| compound | space group | case | measured | functional | remark | result |
|---|---|---|---|---|---|---|
| BaHgS₂ | Pmc2₁, #26 | geometry optimized at the r²SCAN+rVV10 level | - | G0W0@r²SCAN | - | calculated VBM–CBM gap 2.3 eV |
| Tl2Ba2CaCu2O8 | I4/mmm | - | volume 14.52 Å³/atom (diffraction) | rev-vdW-DF2 | - | volume per atom 15 Å³ per atom |
| ilmenite-type nickel titanate | - | - | saturation moment per atom 0.446 μB (in a saturating field, 1.5 K, pulsed-field magnetisation) | rVV10 | in its own antiferromagnetic order | magnetic moment per atom 0.0 μB per atom |
| pyrite-type platinum diantimonide | Pa-3, #205 | - | volume 22.28 Å³/atom (diffraction) | hybrid DFT (HSE06) | - | volume per atom 23 Å³ per atom |
| bismuthinite (bismuth sulfide) | - | - | - | HSE06+D3 | - | elastic constant C33 77.8 GPa; elastic constant C44 40.3 GPa; elastic constant C66 14.9 GPa |
| beta-NaFeO2-type zinc germanium nitride | - | single point on the r2SCAN geometry | band gap 3.42 eV (powder) | LC-ωPBE | - | calculated VBM–CBM gap 8.6 eV |
| CsCl-type LuPd | - | - | - | vdW-DF2 | - | magnetic moment per atom 0.0 μB per atom |
| diniobium carbide (Nb₂C) | Pnma, #62 | - | - | DFT (r2SCAN) | - | unit-cell edge length c 4.978 angstrom |
| skutterudite PrRu₄P₁₂ | - | - | - | r²SCAN0 | - | elastic constant C33 346 GPa; elastic constant C44 125 GPa; elastic constant C66 125 GPa |
| tetragonal dimanganese antimonide | P4/nmm, #129 | - | a = 4.08, c = 6.56 Å (Cu2Sb type) | vdW-DF3-opt2 | - | lattice parameter a 3.888 angstrom; unit-cell edge length c 6.314 angstrom |
| tetragonal Mn2B | I4/mcm | - | formation enthalpy -91.6 kJ/mol (tetragonal, 298 K) | r²SCAN+D3 | - | formation energy per atom -0.3 eV per atom |
| monoclinic zinc tungstate | - | - | bulk modulus 145 GPa (wolframite, powder, high-pressure x-ray diffraction) | DFT (PBE) | - | compression modulus 129 GPa |
| RbBiGeS₄ | P2₁/c, #14 | - | - | hybrid DFT (HSE06) | - | lattice parameter a 6.705 angstrom; lattice constant b 7.001 angstrom; unit-cell edge length c 18.233 angstrom; lattice parameter β 107.85 deg |
| EuIG (europium iron garnet) | - | - | - | HSE06+D3 | - | formation energy per atom -2.3 eV per atom |
| melilite-type strontium magnesium disilicate | - | - | optical gap 7.29 eV (powder, 10 K, host exciton peak in synchrotron VUV excitation spectrum) | B3LYP | - | calculated VBM–CBM gap 6.6 eV |
| cubic europium(II) fluoride | - | - | shear modulus 30.81 GPa (fluorite, 300 K, Hill average, ultrasonic pulse), Poisson's ratio 0.294 (fluorite, single crystal, 300 K, Hill average of single-crystal constants, ultrasonic pulse), C11 107.4 GPa (fluorite, single crystal, 300 K, ultrasonic), C12 43.4 GPa (fluorite, single crystal, 300 K, ultrasonic) | revPBE | - | G (polycrystalline average) 26.9 GPa; isotropic modulus of elasticity E 69.7 GPa; Poisson's ratio (polycrystalline average) 0.296; elastic constant C11 102 GPa; elastic constant C12 34.3 GPa; elastic constant C13 34.3 GPa |